First-principles data

When trigonal Al1 As1 Ga2 P2 [#156] is calculated with PET-MAD-S 1.6 (machine-learned potential), the ΔHf is -0.56 eV atom⁻¹.

When cubic Cd1 O6 Re1 Sr2 [#225] is calculated with PBE, the ΔHf is -2.00 eV atom⁻¹.

When monoclinic N8 Nb1 Zr7 [#12] is calculated with PBE (remark: doubtful: it includes the strain energy of another functional's geometry), the ΔHf is -1.64 eV atom⁻¹.

We ran LDA on tetragonal Mg1 O2 Pb1 [#99] (remark: doubtful: it includes the strain energy of another functional's geometry) and found that its ΔHf is -1.90 eV atom⁻¹.

When rhombohedral Co1 Ga1 La2 O6 [#148] is calculated with PBE+U, the ΔHf is -2.85 eV atom⁻¹.

When hexagonal Er1 Ga2 Ni3 [#189] is calculated with PBE, the ΔHf is -0.56 eV atom⁻¹.

When LiNbO3 (rhombohedral, R3c) is measured, the formation enthalpy is -1342 kJ/mol (powder, 298 K, oxide melt solution calorimetry with thermochemical cycle). When ilmenite-type lithium niobate is calculated with r2SCAN (remark: doubtful: it includes the strain energy of another functional's geometry), the ΔHf is -2.83 eV atom⁻¹.

We ran PBE+U on orthorhombic Cu1 Mn1 O4 V1 [#63] and found that its ΔHf is -1.93 eV atom⁻¹.

We ran LDA on Nb2AlC MAX phase (remark: doubtful: it includes the strain energy of another functional's geometry) and found that its ΔHf is -0.59 eV atom⁻¹.

We ran vdW-DF on rhombohedral Ga1 In2 Lu1 O6 [#146] and found that its ΔHf is -2.16 eV atom⁻¹.

We ran LDA on CrFeB8 [C2/m] (remark: doubtful: it includes the strain energy of another functional's geometry) and found that its ΔHf is -0.29 eV atom⁻¹.

When tetragonal Fe1 Ir1 Re1 Ti1 [#99] is calculated with PBEsol (remark: doubtful: it includes the strain energy of another functional's geometry), the ΔHf is -0.09 eV atom⁻¹.

When monoclinic Au2 Ni1 Pt1 [#10] is calculated with MACE-MPA-0 (machine-learned potential), the ΔHf is 0.10 eV atom⁻¹.

We ran revTPSS on Ta3NbC4 [C2/m] (remark: doubtful: it includes the strain energy of another functional's geometry) and found that its ΔHf is -0.73 eV atom⁻¹.

When tetragonal Cu1 Ni1 O2 [#123] is calculated with r2SCAN (remark: doubtful: it includes the strain energy of another functional's geometry), the ΔHf is -0.66 eV atom⁻¹.

When rhombohedral Ga2 Ge3 Te6 [#160] is calculated with MACE-MPA-0 (machine-learned potential) (remark: doubtful: it includes the strain energy of another functional's geometry), the ΔHf is -0.17 eV atom⁻¹.